Computed values

| formula | symmetry | functional | volume [Å³ per atom] | experiment |
|---|---|---|---|---|
| IrGeP | Pmn2$_{1}$ | DFT-HSE06 | 16 | - |
| LaPdSn | Pnma | DFT-r2SCAN | 25 | - |
| RuMo$_{2}$TiN$_{4}$ | P$\bar{3}$m1 | DFT-r2SCAN | 10 | - |
| GeSe | Amm2 | r2SCAN+rVV10 | 24 | GeSe (Pnma): volume = 22.57 Å³/atom (diffraction) |
| OsBaF$_{6}$ | R$\bar{3}$ | SevenNet-l3i5+D3(BJ) (machine-learned potential) | 14 | - |
| Zr$_{2}$HfN$_{3}$ | P2$_{1}$/m | HISS | 12 | - |
| NiC$_{2}$N$_{2}$SeS | Cm | r2SCAN+rVV10 | 16 | - |
| BeCsF$_{3}$ | P2$_{1}$2$_{1}$2$_{1}$ | DFT-PBEsol | 18 | BeCsF3 (Pnma): volume = 18.54 Å³/atom (diffraction) |
| Fe$_{2}$LaC$_{2}$ | Fddd | DFT-PBEsol | 12 | - |
| Hf4TaNb2C7 | Cm | DFT-r2SCAN | 12 | - |
| GaIn$_{3}$AlPt | I2$_{1}$2$_{1}$2$_{1}$ | DFT-r2SCAN | 22 | - |
| Co$_{2}$Hf$_{3}$Si$_{3}$ | Cmcm | DFT-r2SCAN | 15 | - |
| CoAg2Al2 | Fmmm | EAM (force field) | 16 | - |
| InAuZrMg | F$\bar{4}$3m | DFT-PBEsol | 20 | - |
| KFeMo2O8 | P-3m1 | DFT-HSE06 | 17 | - |
| Al$_{2}$In$_{3}$PSb$_{4}$ | R3m | DFT-PBEsol | 30 | - |